Relaxed structures from a DFT study of Pt on B's site in BN (F-43m)

They can include metastable forms and reference structures, such as a clean host or a free molecule. Learned potentials proposed many of the starting structures, and made any amorphous part.

A periodic cell (B63N64Pt, charge +1), relaxed in r2SCAN with forces of up to 0.42 eV/Å left:
128
Lattice="-7.2194 0 7.2194 0 7.2194 7.2194 -7.2194 7.2194 0" pbc="T T T"
B -1.901 1.903 0.004
B -3.61 3.61 0.007
B -5.318 5.316 0.004
B -1.836 0.01 1.827
B -3.624 1.809 1.822
B -0.01 1.839 1.828
B -5.409 3.593 1.822
B -1.81 3.625 1.823
B -7.209 5.379 1.829
B -3.595 5.409 1.822
B -5.382 7.208 1.827
N -2.709 2.709 2.717
N -4.51 4.509 2.717
N -6.317 6.316 2.7
N -8.121 8.121 2.699
B -5.413 1.805 3.632
B -7.22 3.621 3.604
B -3.61 3.609 3.619
B -9.022 5.416 3.608
B -5.412 5.412 3.615
B -1.806 5.414 3.632
B -10.817 7.219 3.603
B -7.219 7.219 3.609
B -3.621 7.218 3.604
B -9.026 9.025 3.615
B -5.417 9.022 3.608
B -7.219 10.817 3.604
N -4.513 2.705 4.524
N -6.319 4.516 4.511
N -2.706 4.512 4.524
N -8.121 6.317 4.507
N -4.516 6.318 4.512
N -9.923 8.119 4.512
N -6.318 8.12 4.506
N -8.12 9.921 4.511
B -7.275 1.901 5.384
B -9.044 3.636 5.412
B -5.415 3.62 5.415
B -10.802 5.394 5.412
B -7.221 5.419 5.417
B -3.618 5.417 5.415
B -12.541 7.163 5.385
B -9.019 7.217 5.417
B -5.419 7.221 5.417
B -1.899 7.274 5.384
B -10.82 9.021 5.416
B -7.218 9.018 5.417
B -3.637 9.044 5.412
B -9.022 10.819 5.415
B -5.395 10.802 5.412
B -7.163 12.537 5.384
N -6.329 2.72 6.321
N -8.126 4.517 6.317
N -4.514 4.516 6.316
N -9.921 6.312 6.317
N -6.318 6.319 6.318
N -2.717 6.329 6.323
N -11.721 8.108 6.323
N -8.12 8.119 6.318
N -4.518 8.126 6.318
N -9.924 9.922 6.316
N -6.313 9.92 6.316
N -8.109 11.718 6.322
B -5.376 1.844 7.219
B -7.229 3.626 7.23
B -3.61 3.609 7.21
B -9.023 5.415 7.229
B -5.42 5.419 7.223
B -10.813 7.208 7.23
B -7.219 7.219 7.225
B -3.626 7.229 7.23
B -9.02 9.018 7.223
B -5.416 9.022 7.229
B -7.208 10.812 7.231
B -9.062 12.593 7.219
N -8.136 2.729 8.129
N -9.924 4.514 8.134
N -6.32 4.518 8.127
N -11.712 6.303 8.128
N -8.121 6.318 8.128
N -4.518 6.319 8.126
N -9.921 8.118 8.127
N -6.318 8.12 8.129
N -2.727 8.135 8.128
N -11.714 9.944 8.12
N -8.119 9.919 8.126
N -4.514 9.923 8.134
N -9.944 11.713 8.12
N -6.303 11.71 8.129
N -13.422 8.238 8.235
N -8.236 13.418 8.235
B -5.415 3.618 9.023
B -7.222 5.42 9.034
B -3.618 5.414 9.023
B -9.019 7.216 9.034
B -5.42 7.221 9.034
B -10.82 9.023 9.023
B -7.216 9.018 9.034
B -9.023 10.819 9.023
N -8.122 4.52 9.943
N -9.919 6.316 9.943
N -6.318 6.317 9.938
N -11.722 8.121 9.929
N -8.121 8.12 9.938
N -4.519 8.121 9.943
N -13.537 9.936 9.929
N -9.929 9.928 9.916
N -6.317 9.918 9.943
N -11.729 11.729 9.916
N -8.121 11.721 9.929
N -9.936 13.536 9.928
B -7.219 7.219 10.847
B -9.035 9.036 10.812
B -10.829 10.829 10.82
B -12.623 12.622 10.812
N -9.973 8.14 11.693
N -11.736 9.922 11.715
N -8.139 9.973 11.693
N -13.519 11.684 11.692
N -9.922 11.735 11.715
N -11.686 13.517 11.694
N -8.104 6.334 11.777
N -6.335 8.105 11.777
N -8.406 8.409 13.4
N -13.253 13.248 13.401
N -9.986 9.986 13.537
N -11.672 11.672 13.536
Pt -7.219 7.218 14.209

A periodic cell (B63N64Pt, charge +1, atomic moments summing to 1.7 μB), relaxed in r2SCAN with forces of up to 0.18 eV/Å left:
128
Lattice="-7.2194 0 7.2194 0 7.2194 7.2194 -7.2194 7.2194 0" pbc="T T T"
B -3.61 3.609 0.007
Pt -7.218 7.219 0.033
B -3.62 1.806 1.812
B -1.806 3.619 1.812
B -3.6 5.412 1.812
N -2.707 2.707 2.704
N -4.512 4.511 2.705
N -6.323 6.322 2.693
N -8.115 8.115 2.693
B -3.611 0.003 3.611
B -5.415 1.805 3.612
B -1.806 1.806 3.607
B -7.217 3.608 3.611
B -3.609 3.609 3.609
B -0.002 3.611 3.611
B -9.028 5.409 3.622
B -5.413 5.412 3.607
B -1.805 5.414 3.612
B -7.219 7.219 3.608
B -3.608 7.215 3.611
B -5.41 9.028 3.622
N -4.512 2.707 4.51
N -6.317 4.516 4.505
N -2.707 4.512 4.51
N -8.121 6.317 4.507
N -4.516 6.316 4.506
N -9.922 8.121 4.506
N -6.317 8.121 4.507
N -8.122 9.922 4.506
B -3.6 1.807 5.407
B -7.232 1.857 5.378
B -9.031 3.624 5.415
B -5.413 3.619 5.407
B -1.807 3.6 5.407
B -10.814 5.407 5.415
B -7.218 5.417 5.413
B -3.619 5.412 5.407
B -12.582 7.208 5.379
B -9.021 7.22 5.413
B -5.418 7.218 5.413
B -1.857 7.23 5.379
B -7.22 9.02 5.413
B -3.624 9.03 5.415
B -5.408 10.814 5.415
B -7.207 12.581 5.378
N -6.318 2.719 6.315
N -8.122 4.516 6.315
N -4.515 4.513 6.309
N -9.922 6.316 6.314
N -6.318 6.317 6.314
N -2.72 6.317 6.314
N -11.718 8.121 6.314
N -8.121 8.12 6.314
N -4.517 8.121 6.314
N -9.924 9.924 6.309
N -6.316 9.921 6.315
N -8.121 11.718 6.315
B -5.348 1.871 7.213
B -7.219 3.622 7.219
B -3.61 3.609 7.208
B -1.872 5.347 7.213
B -9.021 5.417 7.223
B -5.417 5.416 7.216
B -10.815 7.219 7.22
B -7.219 7.219 7.219
B -3.623 7.219 7.22
B -9.022 9.021 7.217
B -5.417 9.021 7.223
B -7.22 10.815 7.219
N -8.122 2.719 8.119
N -9.924 4.514 8.125
N -6.316 4.516 8.122
N -11.719 6.316 8.119
N -8.12 6.318 8.122
N -4.517 6.315 8.122
N -9.922 8.122 8.122
N -6.319 8.119 8.122
N -2.719 8.122 8.119
N -8.123 9.922 8.122
N -4.514 9.924 8.125
N -11.695 9.963 8.124
N -9.963 11.694 8.124
N -6.317 11.719 8.119
N -13.322 8.334 8.28
N -8.336 13.323 8.28
B -5.408 3.626 9.028
B -7.22 5.418 9.026
B -3.627 5.408 9.028
B -9.02 7.218 9.026
B -5.418 7.22 9.026
B -10.812 9.03 9.028
B -7.218 9.02 9.026
B -9.03 10.812 9.028
B -5.413 10.819 9.031
B -7.206 1.863 9.063
B -12.576 7.23 9.062
B -1.863 7.207 9.062
B -7.233 12.575 9.063
N -8.121 4.516 9.93
N -9.922 6.316 9.93
N -6.317 6.317 9.93
N -8.122 8.121 9.929
N -4.516 8.121 9.93
N -9.926 9.926 9.929
N -6.317 9.922 9.93
N -11.732 11.731 9.929
N -11.702 8.128 9.952
N -13.53 9.955 9.952
N -8.128 11.702 9.952
N -9.955 13.529 9.952
B -5.411 5.41 10.82
B -7.219 7.219 10.831
B -9.028 9.027 10.82
B -10.829 10.828 10.832
N -8.116 6.322 11.742
N -9.953 8.128 11.708
N -6.323 8.116 11.742
N -11.732 9.926 11.731
N -8.128 9.953 11.708
N -13.53 11.704 11.709
N -9.926 11.731 11.731
N -11.705 13.529 11.708
N -8.32 8.318 13.385
N -13.338 13.339 13.385
N -9.961 9.961 13.535
N -11.697 11.696 13.535
B -9.088 9.087 14.435
B -12.57 12.57 14.436

A periodic cell (B63N64Pt, charge +3), relaxed in r2SCAN with forces of up to 0.29 eV/Å left:
128
Lattice="-7.2194 0 7.2194 0 7.2194 7.2194 -7.2194 7.2194 0" pbc="T T T"
B -1.874 1.871 0.006
B -3.613 3.61 0.009
B -5.352 5.35 0.005
Pt -7.221 7.218 0.049
B -3.622 1.815 1.812
B -5.407 3.598 1.811
B -1.816 3.619 1.813
B -3.601 5.404 1.813
B -1.883 0.013 1.873
B -0.011 1.882 1.873
B -5.342 7.207 1.871
N -2.711 2.708 2.705
N -4.516 4.511 2.704
N -6.324 6.32 2.702
N -8.119 8.118 2.701
B -3.616 0.017 3.614
B -5.407 1.813 3.597
B -1.816 1.815 3.618
B -7.208 3.605 3.613
B -3.613 3.61 3.608
B -0.018 3.613 3.613
B -9.03 5.41 3.633
B -5.407 5.405 3.62
B -1.816 5.405 3.598
B -7.221 7.22 3.625
B -3.608 7.202 3.613
B -5.412 9.028 3.632
N -4.514 2.709 4.507
N -6.317 4.512 4.509
N -2.711 4.51 4.507
N -8.124 6.318 4.51
N -4.515 6.315 4.51
N -9.928 8.126 4.508
N -6.319 8.123 4.51
N -8.126 9.926 4.51
B -5.359 0.02 5.35
B -0.019 5.354 5.347
B -1.867 7.199 5.349
B -3.602 1.814 5.402
B -7.206 1.863 5.351
B -9.029 3.626 5.416
B -5.407 3.621 5.403
B -1.816 3.599 5.402
B -10.813 5.411 5.416
B -7.219 5.418 5.418
B -3.623 5.404 5.402
B -9.023 7.223 5.417
B -5.422 7.218 5.418
B -7.226 9.02 5.419
B -3.629 9.027 5.416
B -5.413 10.813 5.416
N -6.32 2.709 6.314
N -8.122 4.512 6.316
N -4.514 4.513 6.312
N -9.928 6.319 6.316
N -6.319 6.316 6.314
N -2.713 6.316 6.315
N -11.731 8.122 6.314
N -8.125 8.121 6.316
N -4.515 8.121 6.316
N -9.929 9.927 6.309
N -6.32 9.926 6.314
N -8.123 11.73 6.315
B -5.349 1.872 7.193
B -7.219 3.627 7.219
B -3.612 3.609 7.195
B -1.877 5.346 7.193
B -9.023 5.418 7.222
B -5.421 5.418 7.217
B -10.813 7.221 7.218
B -7.221 7.219 7.219
B -3.631 7.218 7.218
B -9.024 9.021 7.216
B -5.423 9.02 7.221
B -7.223 10.811 7.218
N -8.12 2.708 8.116
N -9.928 4.511 8.122
N -6.318 4.513 8.122
N -11.732 6.319 8.116
N -8.125 6.317 8.119
N -4.515 6.316 8.121
N -9.927 8.122 8.12
N -6.32 8.122 8.12
N -2.711 8.118 8.116
N -8.125 9.926 8.12
N -4.515 9.925 8.12
N -11.706 9.953 8.134
N -9.957 11.703 8.135
N -6.324 11.731 8.117
N -13.353 8.306 8.29
N -8.313 13.353 8.29
B -5.415 3.632 9.03
B -7.226 5.419 9.02
B -3.635 5.412 9.03
B -9.023 7.216 9.021
B -5.422 7.222 9.02
B -10.807 9.025 9.03
B -7.219 9.02 9.021
B -9.028 10.805 9.031
B -7.214 12.559 9.092
N -8.126 4.512 9.923
N -9.929 6.313 9.924
N -6.319 6.315 9.924
N -8.123 8.121 9.924
N -4.514 8.123 9.922
N -9.928 9.926 9.93
N -6.317 9.926 9.924
N -11.736 11.733 9.928
N -11.704 8.131 9.954
N -13.529 9.957 9.956
N -8.133 11.702 9.954
N -9.96 13.526 9.955
B -5.416 5.413 10.814
B -7.221 7.219 10.81
B -9.027 9.025 10.812
B -10.833 10.829 10.832
N -8.124 6.317 11.725
N -9.948 8.13 11.711
N -6.32 8.123 11.725
N -11.733 9.927 11.734
N -8.132 9.944 11.713
N -13.531 11.711 11.71
N -9.93 11.729 11.733
N -11.715 13.528 11.712
N -8.277 8.268 13.375
N -13.39 13.389 13.374
N -9.951 9.948 13.531
N -11.713 11.711 13.532

A periodic cell (B63N64Pt, charge -1, atomic moments summing to 1.6 μB), relaxed in r2SCAN with forces of up to 0.29 eV/Å left:
128
Lattice="-7.2194 0 7.2194 0 7.2194 7.2194 -7.2194 7.2194 0" pbc="T T T"
N -2.708 2.705 2.71
N -4.512 4.511 2.709
N -6.32 6.32 2.705
N -8.118 8.118 2.705
B -3.61 3.609 3.614
B -5.418 5.419 3.608
B -7.219 7.219 3.605
B -9.02 9.018 3.61
N -4.513 2.703 4.515
N -6.315 4.514 4.51
N -2.706 4.512 4.516
N -8.121 6.317 4.512
N -4.515 6.316 4.511
N -9.925 8.121 4.511
N -6.317 8.121 4.512
N -8.122 9.923 4.51
B -5.417 3.612 5.417
B -7.22 5.413 5.414
B -3.609 5.42 5.418
B -9.025 7.218 5.415
B -5.414 7.22 5.415
B -10.829 9.017 5.42
B -7.219 9.024 5.414
B -9.02 10.825 5.418
N -6.32 2.718 6.318
N -8.123 4.516 6.317
N -4.511 4.514 6.314
N -9.923 6.315 6.317
N -6.317 6.317 6.317
N -2.713 6.322 6.321
N -11.726 8.115 6.321
N -8.121 8.12 6.318
N -4.515 8.123 6.317
N -9.927 9.925 6.315
N -6.315 9.921 6.316
N -8.117 11.72 6.319
B -7.223 3.609 7.224
B -9.027 5.412 7.224
B -5.413 5.414 7.222
B -10.829 7.215 7.224
B -7.219 7.218 7.222
B -3.609 7.223 7.224
B -9.025 9.024 7.221
B -5.412 9.025 7.224
B -12.602 9.058 7.247
B -10.83 10.829 7.223
B -7.215 10.826 7.224
B -9.055 12.598 7.247
N -8.127 2.723 8.125
N -9.926 4.514 8.129
N -6.318 4.517 8.122
N -11.721 6.314 8.123
N -8.121 6.317 8.123
N -4.515 6.317 8.123
N -9.923 8.121 8.123
N -6.318 8.12 8.123
N -2.718 8.124 8.123
N -8.122 9.921 8.123
N -4.513 9.924 8.128
N -11.702 9.958 8.124
N -9.957 11.699 8.123
N -6.313 11.715 8.124
N -13.354 8.306 8.309
N -8.301 13.349 8.308
B -9.023 3.616 9.03
B -5.411 3.619 9.03
B -10.826 5.418 9.027
B -7.22 5.414 9.03
B -9.024 7.218 9.03
B -5.414 7.219 9.03
B -10.822 9.028 9.029
B -7.218 9.024 9.03
B -3.614 9.019 9.027
B -14.416 9.056 9.05
B -9.029 10.819 9.03
B -5.417 10.822 9.028
B -10.836 12.629 9.029
B -12.603 7.244 9.051
B -7.242 12.601 9.051
B -9.053 14.414 9.05
N -8.123 4.516 9.933
N -9.924 6.316 9.931
N -6.316 6.316 9.927
N -8.123 8.122 9.926
N -4.515 8.121 9.932
N -9.929 9.926 9.924
N -6.316 9.922 9.932
N -11.73 11.73 9.924
N -11.702 8.125 9.954
N -13.534 9.956 9.952
N -8.124 11.7 9.953
N -9.955 13.533 9.952
B -9.018 5.422 10.84
B -10.833 7.225 10.828
B -7.219 7.219 10.838
B -12.631 9.028 10.834
B -9.032 9.033 10.82
B -5.421 9.015 10.839
B -14.432 10.824 10.827
B -10.829 10.829 10.828
B -7.226 10.833 10.828
B -12.627 12.624 10.82
B -9.027 12.629 10.835
B -10.825 14.43 10.828
N -8.114 6.324 11.737
N -9.969 8.13 11.69
N -6.325 8.114 11.739
N -11.732 9.924 11.725
N -8.129 9.969 11.691
N -13.529 11.688 11.692
N -9.926 11.733 11.726
N -11.691 13.527 11.693
B -9.072 7.265 12.605
B -10.841 9.037 12.632
B -7.265 9.075 12.607
B -12.621 10.815 12.63
B -9.037 10.842 12.631
B -14.394 12.583 12.606
B -10.817 12.621 12.632
B -12.587 14.392 12.607
N -8.377 8.381 13.339
N -13.283 13.277 13.343
N -9.975 9.976 13.537
N -11.684 11.681 13.537
Pt -7.222 7.224 14.327
B -9.072 9.076 14.418
B -10.829 10.829 14.435
B -12.584 12.581 14.419

A periodic cell (B63N64Pt, charge -3), relaxed in r2SCAN with forces of up to 0.51 eV/Å left:
128
Lattice="-7.2194 0 7.2194 0 7.2194 7.2194 -7.2194 7.2194 0" pbc="T T T"
N -2.707 2.705 2.705
N -4.513 4.512 2.704
N -6.317 6.317 2.722
N -8.121 8.121 2.721
B -3.61 3.609 3.611
B -5.422 5.421 3.609
B -7.22 7.218 3.603
B -9.016 9.016 3.61
N -4.512 2.705 4.512
N -6.316 4.514 4.512
N -2.706 4.513 4.511
N -8.124 6.315 4.515
N -4.514 6.315 4.512
N -9.925 8.121 4.511
N -6.316 8.122 4.513
N -8.122 9.925 4.512
B -5.421 3.609 5.423
B -7.222 5.411 5.412
B -3.608 5.422 5.423
B -9.028 7.217 5.413
B -5.411 7.222 5.412
B -10.829 9.015 5.424
B -7.217 9.027 5.411
B -9.016 10.829 5.423
N -6.316 2.725 6.316
N -8.122 4.514 6.315
N -4.513 4.513 6.315
N -9.924 6.315 6.315
N -6.317 6.317 6.316
N -2.724 6.316 6.317
N -11.714 8.122 6.318
N -8.121 8.121 6.317
N -4.515 8.124 6.315
N -9.926 9.925 6.315
N -6.315 9.923 6.314
N -8.121 11.712 6.317
B -7.218 3.602 7.221
B -9.028 5.41 7.217
B -5.411 5.411 7.223
B -10.835 7.22 7.221
B -7.219 7.218 7.22
B -3.603 7.219 7.22
B -9.028 9.027 7.222
B -5.411 9.028 7.218
B -10.828 10.829 7.231
B -7.219 10.835 7.221
B -12.627 9.033 7.253
B -9.032 12.625 7.251
N -8.12 2.723 8.12
N -9.926 4.513 8.122
N -6.315 4.516 8.123
N -11.716 6.318 8.118
N -8.121 6.316 8.119
N -4.515 6.315 8.123
N -9.923 8.123 8.123
N -6.317 8.12 8.119
N -2.722 8.118 8.12
N -8.124 9.922 8.123
N -4.513 9.926 8.121
N -11.694 9.964 8.12
N -9.964 11.695 8.121
N -6.319 11.716 8.12
N -13.307 8.351 8.358
N -8.351 13.305 8.357
B -9.017 3.609 9.018
B -10.83 5.423 9.017
B -7.217 5.411 9.029
B -12.625 7.25 9.034
B -9.028 7.221 9.028
B -5.411 7.216 9.028
B -14.408 9.031 9.033
B -10.829 9.031 9.033
B -7.221 9.027 9.028
B -3.609 9.016 9.017
B -12.627 10.828 9.033
B -9.032 10.828 9.034
B -5.423 10.828 9.017
B -10.829 12.626 9.034
B -7.251 12.626 9.034
B -9.031 14.406 9.035
N -8.123 4.512 9.924
N -9.925 6.315 9.925
N -6.315 6.315 9.923
N -8.125 8.124 9.921
N -4.513 8.122 9.924
N -9.927 9.926 9.926
N -6.316 9.925 9.925
N -11.731 11.729 9.926
N -11.693 8.121 9.965
N -13.537 9.965 9.965
N -8.122 11.691 9.966
N -9.966 13.536 9.965
B -9.015 5.422 10.83
B -10.83 7.232 10.83
B -7.22 7.219 10.835
B -12.627 9.032 10.831
B -9.031 9.032 10.83
B -5.423 9.015 10.83
B -14.425 10.829 10.831
B -10.829 10.828 10.831
B -7.233 10.828 10.832
B -12.626 12.625 10.829
B -9.031 12.626 10.83
B -10.83 14.425 10.831
N -8.12 6.318 11.713
N -9.965 8.121 11.692
N -6.318 8.119 11.712
N -11.731 9.927 11.73
N -8.122 9.964 11.693
N -13.536 11.693 11.692
N -9.927 11.731 11.729
N -11.693 13.536 11.693
B -9.032 7.251 12.628
B -10.83 9.032 12.628
B -7.249 9.03 12.63
B -12.625 10.829 12.628
B -9.033 10.83 12.628
B -14.408 12.626 12.629
B -10.829 12.625 12.628
B -12.626 14.408 12.629
N -8.362 8.363 13.302
N -13.296 13.294 13.301
N -9.966 9.965 13.535
N -11.69 11.69 13.536
Pt -7.218 7.218 14.417
B -9.03 9.03 14.411
B -10.827 10.828 14.423
B -12.628 12.626 14.409

A periodic cell (B63N64Pt, charge -2, atomic moments summing to 0.8 μB), relaxed in r2SCAN with forces of up to 0.52 eV/Å left:
128
Lattice="-7.2194 0 7.2194 0 7.2194 7.2194 -7.2194 7.2194 0" pbc="T T T"
N -2.707 2.707 2.708
N -4.513 4.512 2.707
N -6.316 6.316 2.724
N -8.122 8.122 2.724
B -3.61 3.609 3.612
B -5.418 5.418 3.615
B -7.219 7.218 3.611
B -9.021 9.02 3.615
N -4.513 2.706 4.515
N -6.315 4.511 4.515
N -2.706 4.513 4.514
N -8.123 6.315 4.516
N -4.511 6.315 4.515
N -9.927 8.123 4.515
N -6.315 8.123 4.515
N -8.124 9.926 4.515
B -5.42 3.607 5.423
B -7.221 5.411 5.415
B -3.605 5.42 5.423
B -9.027 7.217 5.415
B -5.411 7.221 5.415
B -10.833 9.017 5.423
B -7.218 9.026 5.415
B -9.018 10.831 5.423
N -6.32 2.714 6.32
N -8.123 4.514 6.315
N -4.511 4.513 6.317
N -9.925 6.315 6.315
N -6.317 6.317 6.318
N -2.711 6.32 6.322
N -11.728 8.117 6.321
N -8.121 8.121 6.318
N -4.514 8.123 6.316
N -9.927 9.925 6.317
N -6.316 9.924 6.315
N -8.118 11.724 6.32
B -7.222 3.605 7.222
B -9.028 5.411 7.22
B -5.412 5.412 7.223
B -10.836 7.216 7.222
B -7.219 7.219 7.222
B -3.603 7.221 7.222
B -9.027 9.026 7.223
B -5.411 9.027 7.22
B -10.829 10.828 7.229
B -7.216 10.833 7.223
B -12.618 9.044 7.258
B -9.039 12.613 7.258
N -8.121 2.72 8.12
N -9.926 4.513 8.123
N -6.316 4.514 8.123
N -11.722 6.318 8.119
N -8.122 6.317 8.121
N -4.514 6.315 8.123
N -9.925 8.122 8.123
N -6.317 8.121 8.12
N -2.717 8.12 8.119
N -8.123 9.923 8.123
N -4.512 9.925 8.123
N -11.701 9.957 8.126
N -9.957 11.7 8.127
N -6.317 11.718 8.12
N -13.347 8.322 8.352
N -8.312 13.334 8.354
B -9.02 3.609 9.019
B -10.83 5.419 9.018
B -7.219 5.411 9.027
B -9.027 7.219 9.028
B -5.411 7.218 9.027
B -10.825 9.027 9.034
B -7.22 9.026 9.028
B -3.608 9.02 9.018
B -12.631 10.833 9.035
B -9.027 10.824 9.035
B -5.418 10.828 9.018
B -10.833 12.63 9.034
B -12.617 7.243 9.051
B -14.417 9.045 9.051
B -7.242 12.611 9.052
B -9.04 14.415 9.051
N -8.125 4.512 9.924
N -9.927 6.314 9.924
N -6.315 6.314 9.922
N -8.123 8.123 9.922
N -4.512 8.124 9.923
N -9.928 9.927 9.924
N -6.314 9.925 9.924
N -11.73 11.73 9.924
N -11.696 8.121 9.961
N -13.538 9.962 9.962
N -8.12 11.694 9.963
N -9.962 13.536 9.96
B -9.019 5.42 10.83
B -10.83 7.226 10.829
B -7.219 7.219 10.832
B -12.628 9.031 10.834
B -9.031 9.033 10.823
B -5.42 9.017 10.83
B -14.43 10.827 10.828
B -10.829 10.829 10.83
B -7.228 10.83 10.829
B -12.626 12.625 10.824
B -9.03 12.627 10.834
B -10.827 14.431 10.829
N -8.12 6.318 11.715
N -9.968 8.124 11.689
N -6.318 8.12 11.715
N -11.731 9.926 11.727
N -8.123 9.97 11.687
N -13.535 11.687 11.686
N -9.927 11.731 11.728
N -11.689 13.533 11.689
B -9.047 7.259 12.603
B -10.834 9.033 12.628
B -7.258 9.052 12.602
B -12.624 10.824 12.628
B -9.034 10.833 12.628
B -14.4 12.605 12.602
B -10.824 12.624 12.629
B -12.611 14.398 12.603
N -8.356 8.367 13.293
N -13.302 13.291 13.294
N -9.968 9.967 13.534
N -11.69 11.689 13.534
Pt -7.219 7.218 14.412
B -9.037 9.041 14.405
B -10.829 10.828 14.427
B -12.62 12.615 14.404

A periodic cell (B63N64Pt, atomic moments summing to 2.5 μB), relaxed in r2SCAN with forces of up to 0.52 eV/Å left:
128
Lattice="-7.2194 0 7.2194 0 7.2194 7.2194 -7.2194 7.2194 0" pbc="T T T"
B -3.61 1.806 1.805
B -5.413 3.608 1.805
N -2.706 2.707 2.707
N -4.512 4.513 2.706
N -6.317 6.319 2.711
N -8.118 8.12 2.711
B -5.413 1.805 3.608
B -7.22 3.609 3.612
B -3.609 3.61 3.611
B -9.03 5.408 3.625
B -5.413 5.414 3.614
B -10.829 7.218 3.612
B -7.218 7.219 3.614
B -3.607 7.22 3.612
B -9.023 9.025 3.614
B -5.407 9.03 3.624
N -4.511 2.707 4.512
N -6.314 4.512 4.512
N -2.706 4.512 4.512
N -8.122 6.316 4.514
N -4.511 6.315 4.512
N -9.925 8.124 4.512
N -6.315 8.123 4.513
N -8.122 9.927 4.512
B -9.029 3.622 5.412
B -5.413 3.612 5.416
B -10.816 5.409 5.412
B -7.217 5.415 5.416
B -3.611 5.415 5.416
B -9.023 7.221 5.416
B -5.413 7.219 5.416
B -10.825 9.024 5.416
B -7.219 9.024 5.416
B -3.621 9.03 5.411
B -9.022 10.827 5.416
B -5.408 10.817 5.411
N -6.318 2.71 6.319
N -8.12 4.514 6.316
N -4.511 4.513 6.314
N -9.924 6.317 6.317
N -6.316 6.317 6.317
N -2.709 6.319 6.319
N -11.728 8.12 6.319
N -8.12 8.121 6.317
N -4.513 8.122 6.317
N -9.925 9.926 6.314
N -6.316 9.925 6.316
N -8.118 11.729 6.319
B -7.218 3.612 7.221
B -9.023 5.415 7.222
B -5.413 5.415 7.22
Pt -14.432 7.225 7.227
B -10.826 7.22 7.221
B -7.218 7.219 7.221
B -3.611 7.219 7.221
B -9.024 9.024 7.22
B -5.414 9.025 7.221
B -12.587 9.07 7.242
B -10.828 10.829 7.22
B -7.219 10.827 7.222
B -9.069 12.587 7.242
N -8.118 2.71 8.118
N -9.925 4.512 8.122
N -6.315 4.514 8.122
N -11.728 6.32 8.119
N -8.121 6.317 8.121
N -4.513 6.316 8.122
N -9.924 8.123 8.122
N -6.316 8.122 8.121
N -2.708 8.119 8.119
N -8.122 9.925 8.122
N -4.511 9.927 8.122
N -11.696 9.961 8.126
N -9.959 11.698 8.127
N -6.319 11.73 8.118
N -13.338 8.32 8.32
N -8.323 13.334 8.325
B -9.023 3.611 9.024
B -10.826 5.414 9.024
B -7.22 5.414 9.025
B -9.024 7.218 9.026
B -5.413 7.22 9.025
B -10.817 9.029 9.032
B -7.217 9.025 9.026
B -12.628 10.84 9.032
B -9.028 10.816 9.033
B -10.841 12.628 9.033
B -12.586 7.243 9.073
B -14.414 9.071 9.073
B -7.241 12.586 9.075
B -9.071 14.416 9.074
N -8.123 4.512 9.925
N -9.926 6.314 9.925
N -6.316 6.316 9.923
N -8.121 8.122 9.924
N -4.511 8.124 9.925
N -9.926 9.926 9.927
N -6.313 9.927 9.925
N -11.731 11.731 9.927
N -11.696 8.124 9.962
N -13.533 9.96 9.961
N -8.125 11.697 9.962
N -9.96 13.532 9.961
B -9.023 5.414 10.827
B -5.409 5.409 10.818
B -7.218 7.219 10.828
B -9.028 9.03 10.818
B -14.436 10.83 10.831
B -10.828 10.829 10.831
N -8.119 6.319 11.727
N -9.957 8.126 11.699
N -6.317 8.12 11.726
N -11.73 9.928 11.732
N -8.125 9.959 11.698
N -13.531 11.699 11.699
N -9.927 11.73 11.732
N -11.698 13.532 11.698
B -9.069 7.243 12.589
B -7.241 9.071 12.587
B -14.413 12.588 12.589
B -12.586 14.416 12.588
N -8.318 8.321 13.337
N -13.337 13.34 13.338
N -9.958 9.959 13.533
N -11.698 11.699 13.533
B -9.07 9.071 14.414
B -10.828 10.829 14.436
B -12.586 12.587 14.413
